Calculations on ScGeBiTe4 in R3m with r2SCAN+rVV10 yield an average volume per atom of 30.7 A^3/atom. With PBE, we obtain for rock salt ZnO an average volume per atom of 10.1 A^3/atom. In experiments on ZnO (P63mc), the volume is 11.90 Å³/atom (293 K, diffraction). Calculations on LiCuTi4S8 in F-43m with AM05 yield an average volume per atom of 17.7 A^3/atom. With PBEsol, we obtain for TiZrSrBaO6 in F-43m an average volume per atom of 13.4 A^3/atom. Calculations on GaAlAs2 in Cm with PBE yield an average volume per atom of 23.8 A^3/atom. Calculations on InGaAsSb in P3m1 with MACE-MPA-0 (machine-learned potential) yield an average volume per atom of 29.8 A^3/atom. Calculations on ilmenite-type NbLiO3 in R-3 with r2SCAN+rVV10 yield an average volume per atom of 11.0 A^3/atom. Experimentally, it has a volume of 11.26 Å³/atom (diffraction). With PBEsol, we obtain for indium gallium aluminum oxide (InGaAl2O6) in Cm an average volume per atom of 10.8 A^3/atom. With MACE-MPA-0 (machine-learned potential), we obtain for gold indium tin antimonide (Au4In4Sn3Sb) in Pm an average volume per atom of 25.7 A^3/atom. With rev-vdW-DF2, we obtain for gray As in R-3m an average volume per atom of 21.9 A^3/atom. In experiments on it, the volume is 21.30 Å³/atom (4 K, diffraction). With PBE+D3, we obtain for Bi4Sb4S6Te3Se3 in Pm an average volume per atom of 28.1 A^3/atom. Calculations on barium molybdenum tungsten oxide (Ba2MoWO8) in I-4 with PET-OMAD-S (machine-learned potential) yield an average volume per atom of 16.5 A^3/atom. Calculations on AlGa4Sb2As3 in Cm with MACE-MPA-0 (machine-learned potential) yield an average volume per atom of 25.9 A^3/atom. With PBEsol, we obtain for the Mg-Pb compound Mg2Pb in P-3m1 an average volume per atom of 24.9 A^3/atom. In experiments on Mg2Pb (Fm-3m), the volume is 26.38 Å³/atom (293 K, diffraction). With PBEsol, we obtain for ilmenite-type ZnTiO3 in R-3 an average volume per atom of 10.3 A^3/atom. With PET-MAD-S 1.6 (machine-learned potential), we obtain for NaTlGa2Te4 in I422 an average volume per atom of 30.4 A^3/atom. With MACE-MPA-0 (machine-learned potential), we obtain for Pd4Sr2As2SbP in P4mm an average volume per atom of 20.7 A^3/atom. With rigid-ion Morse (force field), we obtain for SnZn2SiO6 in R-3 an average volume per atom of 10.3 A^3/atom. With PBE, we obtain for barium strontium tin oxide (BaSr3Sn4O12) in Im-3m an average volume per atom of 14.4 A^3/atom. Calculations on Zr3GeSi2N8 in Pm with PBE yield an average volume per atom of 14.2 A^3/atom. With optB88-vdW, we obtain for W3NbSe4Te4 in Pm an average volume per atom of 24.7 A^3/atom. Calculations on BiSnInNi6Sb in Pmm2 with PBE yield an average volume per atom of 16.3 A^3/atom. Calculations on HfTiSi2 in P21/m with PBE yield an average volume per atom of 16.1 A^3/atom. With PET-OMat-S (machine-learned potential), we obtain for tin silicide (SnSi7) in C2/m an average volume per atom of 22.0 A^3/atom.